At the DFT (PBEsol) level, the (11-20) face of CoMn<sub>3</sub>V<sub>2</sub>Si<sub>2</sub> (R3m) (3.9 Å slab) (remark: doubtful) shows a magnetic moment of 0.42 μB per atom.

At the N12-SX level, the (101) surface of Ga2Te5 (I4/m) (20.6 Å film) shows a calculated minimum direct band gap of 1.768 eV. In the lab, Ga2Te5 (I4/m) shows a smallest direct gap of 1.36 eV (film, optical absorption corrected for scattering).

At the DFT (PBEsol) level, S<sub>B</sub> in dinickel boride (I4/mcm) (1 out of 8) shows a substitutional energy of 1.12 eV.

At the DFT (PBEsol) level, In<sub>2</sub>Pd<sub>4</sub>Ca (I4/mcm) shows a lowest optical-branch frequency at the BZ center (negative for an imaginary mode) of 56.26 cm^-1.

At the HISS level, the (111) surface of NbW (Fd-3m) (11.1 Å film) (remark: doubtful: it includes the strain energy of another functional's geometry) shows a specific surface energy of 3.44 J m-2.

According to N12, Se substituting for Te in Nb3AsTe3 (P63/m) (1 in 18) (remark: doubtful: it includes the strain energy of another functional's geometry) has a substitutional energy of -0.50 eV.

At the SevenNet-l3i5 (machine-learned potential) level, Te substituting for Sb (site 3 of 3) in Al8As5Sb3 (P1) (1 in 6) shows a substitutional energy of -0.36 eV.

At the r2SCAN+rVV10 level, CuRh<sub>9</sub>Mn<sub>2</sub> (P4/mmm) shows a density of states within about 0.4 eV of the Fermi energy of 1.240 states/eV per atom, a spin polarization near the Fermi level of 33.36 % and a maximum local spin moment of 3.800 μ_B.

According to DFT (PBEsol), ZnRh<sub>2</sub>Ir (I-4m2) has a lowest optical-branch frequency at the BZ center (negative for an imaginary mode) of 161.2 cm^-1.

At the DFT (PBEsol) level, In<sub>4</sub>Ca<sub>9</sub> (I4/m) shows a density of states within about 0.4 eV of the Fermi energy of 0.838 states/eV per atom, an isotropic shear modulus μ (Hill approximation) of 11.77 GPa, a VRH Young's modulus of 31.12 GPa, a C<sub>11</sub> of 39.03 GPa, a C<sub>12</sub> of 25.65 GPa and a C<sub>13</sub> of 18.98 GPa.

According to PBEsol+D3, the (001) face of K<sub>2</sub>SCl<sub>6</sub> (C2/m) (11.1 Å slab) (remark: doubtful: it includes the strain energy of another functional's geometry) has a specific surface energy of 0.27 J m-2.

According to r2SCAN+D3(BJ), a freestanding sheet of Ti<sub>2</sub>TeSe<sub>6</sub> (C2/m) (3-layer) has an ionization potential of 5.45 eV.

At the DFT (r2SCAN) level, Ni<sub>3</sub>PtCo<sub>3</sub> (P6<sub>3</sub>/m) shows a magnetic moment of 1.20 μB per atom.

According to DFT (PBEsol), In<sub>4</sub>BaSb<sub>2</sub> (C2/m) has a formation energy from the elements of -0.29 eV per atom.

At the PET-MAD-S 1.6 (machine-learned potential) level, Mg6Sb2N (Fm-3m) shows a Poisson's ratio (Voigt–Reuss–Hill average) of 0.327, a longitudinal sound speed in the polycrystalline material of 4.710 km s⁻¹, a S-wave velocity of the polycrystalline material of 2.389 km s⁻¹ and a Debye temperature from elastic wave velocities of 296.8 K.

At the DFT (r2SCAN) level, the (100) surface of Pb7Se6Te (C2/m) (13.6 Å film) shows a specific surface energy of 0.29 J m-2.

At the PET-OMAD-S (machine-learned potential) level, Au<sub>Pb</sub> (site 1 of 2) in Pb<sub>4</sub>MgS<sub>5</sub> (C2/m) (1 out of 12) shows a substitutional energy of 1.63 eV.

At the DFT (PBEsol) level, Ni substituting for Co in MnRhCoSi (F-43m) (1 in 8) shows a substitutional energy of 0.33 eV.

At the r2SCAN+rVV10 level, the (010) face of ordered Sc<sub>0.25</sub>In<sub>0.25</sub>Al<sub>0.5</sub>N (C2/m) (6.1 Å slab) shows a CBM depth below vacuum of 3.56 eV.

At the DFT (LDA) level, Ag<sub>La</sub><sup>0</sup> (17-fold site) in Zn<sub>6</sub>Ag<sub>5</sub>La<sub>3</sub> (C2/m) (28-atom host supercell, chemical potentials taken from the elemental phases) (remark: doubtful: it includes the strain energy of another functional's geometry) shows an E<sub>form</sub> of 2.67 eV.

According to hybrid DFT (HSE06), the (010) surface of RbBr2Cl (Cm) (12.8 Å film) has a calculated minimum direct band gap of 3.374 eV.

At the DFT (LDA) level, Re substituting for Se (site 2 of 2) in γ-GaSe (R3m) (1 in 14) shows a total spin moment per cell of 3 μ_B.

At the hybrid DFT (HSE06) level, the (100) face of Cu<sub>2</sub>Ag<sub>7</sub> (C2/m) (8.6 Å slab) (remark: doubtful: it includes the strain energy of another functional's geometry) shows a specific surface energy of 1.04 J m-2.

At the DFT (r2SCAN) level, V<sub>I</sub><sup>0</sup> in a sheet of MnMg<sub>2</sub>I<sub>6</sub> (supercell of 36 atoms) shows a vacuum work function of 3.21 eV.